In₃AlAs₄ in P3m1, under biaxial strain of +1.5% in the (0001) plane, other dimensions fixed | DFT (r2SCAN) (remark: without LO-TO splitting) | maximum zone-center phonon frequency (no LO-TO splitting) 345 cm^-1
wolframite-type nickel molybdate, uniaxial strain ∥ [100]: -2.4% | DFT (PBEsol) (remark: not the ground state; without LO-TO splitting) | maximum zone-center phonon frequency (no LO-TO splitting) 792 cm^-1; vs expt.: unstrained NiMoO4 (P2/c): highest zone-centre phonon 852 cm⁻¹ (polycrystal, 295 K, Raman spectroscopy)
WCu₂ in P6/mmm, using the TiCu₂ cell parameters | DFT-LDA (remark: without LO-TO splitting) | maximum zone-center phonon frequency (no LO-TO splitting) 268 cm^-1
In₄GaPAs₄ in Imm2 | BEEF-vdW (remark: without LO-TO splitting) | maximum zone-center phonon frequency (no LO-TO splitting) 298 cm^-1
ZrSiC₂ in P3m1, at p = 2.5 GPa | SOGGA11 (remark: without LO-TO splitting) | maximum zone-center phonon frequency (no LO-TO splitting) 791 cm^-1
TlHF₂ in R3̄m | PET-MAD-S 1.6 (machine-learned potential) (remark: without LO-TO splitting) | maximum zone-center phonon frequency (no LO-TO splitting) 1381 cm^-1
Ag₂Ga₂STe₃ in P3m1 | r²SCAN+D3(BJ) (remark: without LO-TO splitting) | maximum zone-center phonon frequency (no LO-TO splitting) 287 cm^-1
CrB-type yttrium monosilicide in Cmcm, uniaxial strain ∥ [100]: +0.8% | hybrid DFT (HSE06) (remark: without LO-TO splitting) | maximum zone-center phonon frequency (no LO-TO splitting) 349 cm^-1
hafnium ditelluride in P6₃mc, -1% equibiaxial strain in (0001) | optB88-vdW (remark: without LO-TO splitting) | maximum zone-center phonon frequency (no LO-TO splitting) 179 cm^-1
In₅AsSb₄ in Imm2 | DFT (PBEsol) (remark: without LO-TO splitting) | maximum zone-center phonon frequency (no LO-TO splitting) 205 cm^-1
Ti₈Mo₂NiPt in I4/mmm, +1.5% equibiaxial strain in (100) | PET-OMAD-S (machine-learned potential) (remark: without LO-TO splitting) | maximum zone-center phonon frequency (no LO-TO splitting) 273 cm^-1
La₂OS₂ in P4/nmm | rVV10 (remark: without LO-TO splitting) | maximum zone-center phonon frequency (no LO-TO splitting) 467 cm^-1
Sn2SiS2Se4 in P3m1 | rVV10 (remark: without LO-TO splitting) | maximum zone-center phonon frequency (no LO-TO splitting) 415 cm^-1
nickel trifluoride in Pm3̄m | optB88-vdW (remark: without LO-TO splitting) | maximum zone-center phonon frequency (no LO-TO splitting) 575 cm^-1
WRu₄Al₃ in I4/mmm, uniaxial strain ∥ [100]: -0.75% | MACE-MPA-0 (machine-learned potential) (remark: without LO-TO splitting) | maximum zone-center phonon frequency (no LO-TO splitting) 331 cm^-1
Li₂IrSb in F4̄3m | rev-vdW-DF2 (remark: without LO-TO splitting) | maximum zone-center phonon frequency (no LO-TO splitting) 385 cm^-1
SrNiGa₃ in I4mm | hybrid DFT (HSE06) (remark: without LO-TO splitting) | maximum zone-center phonon frequency (no LO-TO splitting) 211 cm^-1
Zr3ScCd4 in I4mm | DFT (PBEsol) (remark: without LO-TO splitting) | maximum zone-center phonon frequency (no LO-TO splitting) 229 cm^-1
magnesium aluminate in Cmcm, uniaxial strain ∥ [100]: +1.5% | DFT (r2SCAN) (remark: without LO-TO splitting) | maximum zone-center phonon frequency (no LO-TO splitting) 807 cm^-1; vs expt.: unstrained MgAl2O4 (cubic spinel, Fd-3m): highest zone-centre phonon 768 cm⁻¹ (single crystal, confocal Raman)
Cu₂ZrP₂ in P3̄m1, uniaxial strain ∥ [0001]: +4.5% | PET-OMat-S (machine-learned potential) (remark: without LO-TO splitting) | maximum zone-center phonon frequency (no LO-TO splitting) 316 cm^-1
Ti₃Cu₄ in I4/mmm, under biaxial strain of +2% in the (001) plane, other dimensions fixed | EAM (force field) (remark: doubtful: it relaxed to a cell whose proportions differ from the given one's by over 8%; without LO-TO splitting) | maximum zone-center phonon frequency (no LO-TO splitting) 255 cm^-1
NbCu2 in I4/mmm, on the lattice of NbNi2 | MACE-MPA-0 (machine-learned potential) (remark: without LO-TO splitting) | maximum zone-center phonon frequency (no LO-TO splitting) 254 cm^-1
Mg₂Zn₃Se₄Te in Imm2 | SevenNet-0 (machine-learned potential) (remark: without LO-TO splitting) | maximum zone-center phonon frequency (no LO-TO splitting) 288 cm^-1
Y₂Ni₂Cu in Immm | HSEsol (remark: without LO-TO splitting) | maximum zone-center phonon frequency (no LO-TO splitting) 209 cm^-1